r2SCAN gives Li4MnCo3O8 in P2/m (remark: doubtful: the run may have ended in a false, metastable or unconverged electronic or spin state) a magnetization M of 0.86 Bohr magnetons per atom.
r²SCAN+rVV10 predicts that PdNi6Cu2Sn3 in P-3m1 (-4.5% biaxial strain in the (0001) plane) has a mean atomic volume of 12.4 Å3/atom.
PBE gives Al2AsSb in R3m a harmonic average of the effective mass of holes over crystal directions of 0.206 m0.
LDA predicts that TiVS4 in P-3m1 (-1.6% biaxial strain in the (0001) plane) has a D(E) averaged from about 0.2 eV below to about 0.2 eV above EF of 0.527 states/eV per atom, a degree of spin polarisation around EF of 4.37 % and a largest on-site spin moment of 0.331 μ_B.
WC gives Ti4Al2CN in P-3m1 a D(E) averaged from about 0.2 eV below to about 0.2 eV above EF of 0.448 states/eV per atom.
revPBE predicts that Al2S3 (aluminium sulphide) in R3 has a mean atomic volume of 22.8 Å3/atom.
PBE gives t-tellurium a computed minimum vertical band gap of 0.200 eV. Experiment gives it a band gap of 0.33 eV (hexagonal).
PBEsol predicts that YAl3N4 in P3m1 (on the lattice of InAl3N4) has a computed minimum vertical band gap of 2.547 eV.
PBE predicts that NaLiNb2O6 in R3 (-1% biaxial strain in the (10-10) plane) has a mean atomic volume of 11.6 Å3/atom.
PET-OMAD-S+D3(BJ) (machine-learned potential) predicts that In2ScN3 in Cmc21 has a bulk modulus K of 144 GPa.
PET-OMat-S (machine-learned potential) gives Al4HfZrC5 in R3m (+2.4% biaxial strain in the (0001) plane) a mean atomic volume of 12.5 Å3/atom.
PET-MAD-S 1.6 (machine-learned potential) gives NbP (niobium monophosphide) in I41md a G_VRH of 97.83 GPa, a modulus of elasticity (Hill average) of 246.0 GPa, a single-crystal elastic constant C11 of 290.4 GPa, a single-crystal elastic constant C12 of 124.1 GPa, a single-crystal elastic constant C13 of 114.6 GPa and a single-crystal elastic constant C33 of 240.5 GPa. Measurements on it find a C11 of 350 GPa (tetragonal non-centrosymmetric, single crystal, 77 K, ultrasound pulse-echo) and a C33 of 280 GPa (tetragonal, 1.8 K, ultrasound pulse-echo with density).